First-principles data

| compound | space group | case | method | remark | result | experimental value |
|---|---|---|---|---|---|---|
| In3PAs2 | #156 | +2% strain applied along the [0001] axis | GFN1-xTB (tight binding) | - | volume per atom 28 Å³ per atom | - |
| NaAlSi2N4 | #82 | - | PET-OMAD-S+D3(BJ) (machine-learned potential) | - | C44 125.9 GPa; Poisson's ratio (Voigt–Reuss–Hill average) 0.322; longitudinal wave velocity of the polycrystalline aggregate 9.429 km s⁻¹; v_t (polycrystal) 4.835 km s⁻¹; Debye temperature Θ_D from the average sound velocity 742.9 K | - |
| BN (boron nitride) | #42 | - | vdW-DF-cx | - | calculated lowest direct band-gap energy E_dir 4.477 eV | BN (hexagonal (layered), P63/mmc): smallest direct gap 6.42 eV (film, 300 K, photocurrent excitation spectroscopy) |
| Fe3ZnC | #221 | - | CHGNet 0.3.0 (machine-learned potential) | - | volume per atom 11 Å³ per atom | - |
| W2SnReS8 | #156 | - | LAK | doubtful: it includes the strain energy of another functional's geometry | ΔH_f -0.5 eV/atom | - |
| Ni7AuIn4 | #10 | [100]–[010] shear strain: +3% | r2SCAN+rVV10 | - | N(E) within ~0.4 eV of E_F 0.667 states/eV per atom | - |
| PbSe (lead monoselenide) | #63 | under 2 GPa | HSE06@PBE | doubtful: the k-points may have missed a band edge, or a crossing of bands | calculated energy band gap 1.1 eV | PbSe (phase not stated) at ambient pressure: band gap 0.26 eV (300 K, thermal band gap) |
| TiSi (titanium monosilicide) | #65 | +1.6% strain applied along the [001] axis | PBEsol | - | lowest optical phonon frequency at Γ (imaginary shown as negative) 139.5 cm-1 | - |
| SnSi4C5 | #160 | - | GFN1-xTB (tight binding) | - | calculated energy band gap 1.8 eV | - |
| TiSeTe | #187 | at the lattice parameters of MoSeTe | PBE+D3(BJ) | - | N(E) within ~0.2 eV of E_F 0.742 states/eV per atom | - |
| Sc2InGaO6 | #146 | +3% uniaxial deformation along [1-100], cell otherwise fixed | r2SCAN | - | average nearest-neighbour interatomic distance 2.039 Å; shortest bond length from Ga to its first coordination sphere 1.964 Å; longest Ga–neighbour distance in the first coordination sphere 2.138 Å | - |
| Ag5Cl3I2 | #71 | under biaxial strain of +3% in the (001) plane | GFN1-xTB (tight binding) | - | volume per atom 25 Å³ per atom | - |
| GeC7 | P-6m2 | - | PBE+D3(BJ) | - | N(E) within ~0.2 eV of E_F 0.053 states/eV per atom | - |
| InAlO3 | #140 | - | LDA | doubtful | hole effective mass (harmonic mean over directions) 2.367 m_e | - |
| AlB5P6 | #38 | under 6 GPa | PBE+D3(BJ) | - | N(E) within ~0.4 eV of E_F 0.125 states/eV per atom | - |
| CrN (chromium(III) nitride) | #139 | under biaxial strain of -2.4% in the (001) plane | MACE-MPA-0 (machine-learned potential) | - | strain energy per atom 13.77 meV per atom; mean biaxial stress (tension positive) -12.26 GPa | - |
| K2ZnHgBr6 | #123 | under 4.5 GPa | PBE | - | N(E) within ~0.2 eV of E_F 0.045 states/eV per atom | - |
| BiSbSeTe2 | #8 | under biaxial strain of -1% in the (001) plane | optB88-vdW | - | calculated lowest direct band-gap energy E_dir 0.193 eV | - |
| Ca3AsI3 perovskite | - | - | LDA | without LO-TO splitting | top zone-centre optical mode 199 cm-1 | - |
| Mn2SbBr | #160 | - | PBEsol | - | N(E) within ~0.2 eV of E_F 0.509 states/eV per atom; average v_F 2.538 10⁵ m/s; largest local spin magnetic moment μ_spin 3.005 μ_B | - |
| CdCl2 (cadmium dichloride) | - | 2D form, uniaxial strain ε_yy = +3%, y in-plane and ⊥ shortest lattice vector | LDA | - | electron affinity 4.4 eV | - |
| SiSn | #51 | - | MACE-MPA-0 (machine-learned potential) | without LO-TO splitting | top zone-centre optical mode 384 cm-1 | - |
| FeI2 | - | sheet | HSE06 | - | largest local spin magnetic moment μ_spin 3.551 μ_B | - |
| PtSe2 (platinum(IV) selenide) | - | 2D form, in-plane ε_xx = ε_yy = +4.8% | r2SCAN | - | calculated energy band gap 1.2 eV | - |
| Ca2InTaO6 | #123 | - | SevenNet-0 (machine-learned potential) | - | ΔH_f -2.5 eV/atom | - |
| trirutile iron(III) tellurate | - | ISPIN = 1 | PBE | doubtful: it includes the strain energy of another functional's geometry | energy difference E − E(FM start) 202.5 meV per Fe atom | - |
| In2O3 (diindium trioxide) | #152 | under biaxial strain of -0.5% in the (11-20) plane | PBEsol | doubtful: the gap is so narrow that the bands may be inverted | hole effective mass (harmonic mean over directions) 1.953 m_e | - |
| Ni4TiGeO8 | #216 | +2.25% (111) biaxial strain, out-of-plane dimension fixed | PBEsol | - | total magnetic moment per atom 0.6 μ_B/atom | - |
| MoSi4C5 | #156 | +1.5% strain applied along the [0001] axis | GFN1-xTB (tight binding) | - | volume per atom 12 Å³ per atom | - |
| TaAsCl | - | 2D form, uniaxial strain of +3.2% parallel to the shortest primitive vector | PBE | doubtful: the cells may differ in a second way, such as a distortion that only some of them made, so their differences needn't come from the stated change; without LO-TO splitting | top zone-centre optical mode 303 cm-1 | - |
| Si2CGe | R3m | +1.5% uniaxial strain along [0001] | r2SCAN+rVV10 | - | calculated energy band gap 0.0 eV | - |
| CsKPtF6 | #216 | +2% strain applied along the [111] axis | PBEsol | - | strain energy per atom 0.026 meV per atom; σ_uniaxial (tensile > 0) 0.184 GPa | - |